First-principles data

Experimentally, Fe2GeO4 (Fd-3m) has a volume of 10.63 Å³/atom (diffraction). At the r2SCAN+U level, cubic iron orthogermanate [Fd-3m] shows a volume of 10.7 Å³ per atom.
At the DFT-r2SCAN level, LiThON [R-3m] shows a density of 8.03 g/cc and an atomisation energy per atom of 6.02 eV atom⁻¹.
At the DFT-r2SCAN level, AgAl5Se8 [P-42m] shows a density of 4.14 g/cc, a formation energy ΔEcp relative to the most competing phases of 11 meV/atom and an atomisation energy per atom of 3.85 eV atom⁻¹.
At the DFT-r2SCAN level, orthorhombic NaKS [Pnma] shows an enthalpy of formation of -1.30 eV atom⁻¹.
In experiments on K2SiO3 (phase not stated), the formation enthalpy is -372.5 kcal/mol (298 K, crystalline, from the elements). According to DFT-r2SCAN, K2SiO3 [Cmcm] has an enthalpy of formation of -2.52 eV atom⁻¹.
At the DFT-r2SCAN level, rhombohedral Ta3Sc6N7 [R-3m] shows a volume of 12.2 Å³ per atom.
At the DFT-HSE06 level, monoclinic Bi2PtK2 [P21/c] shows a calculated energy gap of 0.29 eV.
At the DFT-r2SCAN level, monoclinic OsSc2Gd2Cl4 [Cc] shows a density of 5.47 g/cc, a formation energy ΔEcp relative to the most competing phases of 29 meV/atom and an atomisation energy per atom of 4.96 eV atom⁻¹.